Calculated properties

ZnPdRuMg$_{2}$ (space group Imm2) by vdW-DF2 → theoretical band gap 0.0 eV
PtPd7 (space group Cmmm), +3% uniaxial strain along [001], other dimensions held by DFT (r2SCAN) → density of states within about 0.2 eV of the Fermi level 2.081 states/eV per atom, energy relative to the unstrained cell 9.205 meV/atom, uniaxial stress, positive in tension 6.359 GPa
BaLaMn2S5 (space group P4/mmm), at 4 GPa by DFT (PBEsol) → volume 20 Å³/atom
Sc$_{2}$GeTe (space group I$\bar{4}$2d) by r2SCAN+D3(BJ) → formation energy -0.7 eV/atom
Bi$_{2}$CdS$_{4}$ (space group R$\bar{3}$m) by rev-vdW-DF2 → volume 24 Å³/atom
Pt$_{7}$Au$_{2}$ (space group P$\bar{3}$1m) by DFT (LDA) → density of states within about 0.2 eV of the Fermi level 1.303 states/eV per atom, shear modulus (Hill average) 59.22 GPa, Young's modulus (Hill average) 166.0 GPa, elastic constant C11 404.2 GPa, elastic constant C12 232.9 GPa, elastic constant C13 214.2 GPa
ZrB$_{2}$C (space group R$\bar{3}$m) by DFT (PBEsol) → volume 10 Å³/atom
Sr$_{3}$SiO (space group Imma) by DFT (PBEsol) → volume 25 Å³/atom; vs expt.: Sr3SiO (Pnma): volume = 25.54 Å³/atom (diffraction)
Y$_{2}$Ba$_{2}$O$_{5}$ (space group C2/m) by hybrid DFT (HSE06) → onset of strong absorption (10 per μm) 5.651 eV, reflectance at 589 nm 10.36 %, refractive index at 589 nm 1.949, extinction coefficient at 589 nm 0.000, refractive index at 193 nm 2.525, extinction coefficient at 193 nm 0.322
C$_{3}$H$_{12}$GaN (space group R3m) by r2SCAN+D3(BJ) → volume 9 Å³/atom; vs expt.: volume = 9.78 Å³/atom (150 K, diffraction)
NbSi$_{7}$C$_{8}$ (space group P3m1) by DFT (r2SCAN) → density of states within about 0.4 eV of the Fermi level 0.116 states/eV per atom
NiScO$_{3}$ (space group Pnma) by DFT (PBEsol) → formation energy -2.2 eV/atom
YCd (space group Pm$\bar{3}$m) by PET-MAD-S 1.6 (machine-learned potential) → shear modulus (Hill average) 31.34 GPa, Young's modulus (Hill average) 81.02 GPa, elastic constant C11 89.81 GPa, elastic constant C12 52.77 GPa, elastic constant C44 44.57 GPa, Poisson's ratio (Hill average) 0.293
LaO$_{2}$ (space group Fm$\bar{3}$m) by RPA@r2SCAN (remark: doubtful: a missing or small moment may come from starting with too little spin, or none) → energy relative to the C2/m structure 332.6 meV/atom
CuScCsF$_{6}$ (space group P312) by SevenNet-0 (machine-learned potential) (remark: without LO-TO splitting) → highest zone-center phonon frequency 453 cm-1
TaBaSbO$_{6}$ (space group P312) by DFT (LDA) (remark: doubtful: it includes the strain energy of another functional's geometry) → formation energy -2.7 eV/atom
TiMn$_{2}$Ag$_{2}$Se$_{6}$ (space group P$\bar{3}$1m) by PBEsol+DMFT → theoretical band gap 0.0 eV
Mg2Hf2SnO8 (space group C2/m) by B3LYP → theoretical band gap 5.7 eV
C$_{6}$H$_{12}$S$_{2}$ (space group P$\bar{1}$) by r2SCAN+D3(BJ)+SOC → theoretical band gap 2.5 eV
α-As2Te3 (space group C2/m) by M06-2X → theoretical band gap 2.5 eV; vs expt.: band gap = 1.0 eV (monoclinic, 0 K)
tetragonal calcium titanium trioxide (space group I4/mcm), +1.5% [110] uniaxial strain by AM05 (remark: doubtful) → hole mass (harmonic mean over directions) 1.917 m_e
Cu2SiSe3 (space group Cc) by DFT (r2SCAN) → theoretical smallest direct gap 0.692 eV
Na3Li3Zn2NiO6 (space group P31m) by PBEsol+SOC (remark: doubtful: the average over energy may be far from the value at the Fermi level itself, and can even change the other way) → density of states within about 0.4 eV of the Fermi level 0.254 states/eV per atom
Ga2SeS (space group P2/m), +0.5% uniaxial strain along [010] by PBE0 → theoretical band gap 2.7 eV
Ga$_{2}$CuPtSr (space group P4/nmm), +1% (001) biaxial strain by r2SCAN+D3(BJ)-ATM → volume 19 Å³/atom
Ta$_{5}$Zr$_{2}$ (space group I4/mmm) by EAM (force field) → elastic constant C44 76.12 GPa, Poisson's ratio (Hill average) 0.346, longitudinal speed of sound in a polycrystal 4.209 km/s, transverse speed of sound in a polycrystal 2.041 km/s, elastic Debye temperature 254.8 K
GaPu (space group I4/mmm), +2.25% axial strain along [110] at fixed cross-section by DFT (LDA) (remark: doubtful: it relaxed to a cell whose proportions differ from the given one's by over 8%) → density of states within about 0.2 eV of the Fermi level 1.985 states/eV per atom, spin polarisation near the Fermi level 61.85 %, largest spin moment on one atom 4.660 μB, energy relative to the unstrained cell 3.573 meV/atom, uniaxial stress, positive in tension 2.510 GPa
ReTi$_{2}$Se$_{2}$Te$_{4}$ (space group P3m1) by DFT (PBEsol) → density of states within about 0.2 eV of the Fermi level 0.659 states/eV per atom, spin polarisation near the Fermi level 18.33 %, largest spin moment on one atom 0.268 μB
CH7N7O4 (space group Pc), at 4.5 GPa by r2SCAN+D3(BJ) → volume 8 Å³/atom; vs expt.: CH7N7O4 (Pc) at ambient pressure: volume = 9.59 Å³/atom (293 K, diffraction)
PbPt$_{10}$Ge (space group Pmmm) by DFT (r2SCAN) → volume 16 Å³/atom
Cr5Mn (space group Cmmm) by DFT (PBEsol) → net magnetic moment 0.0 μB/atom
NiTa$_{3}$ (space group Cmmm), at 8 GPa by PBEsol+SOC → volume 15 Å³/atom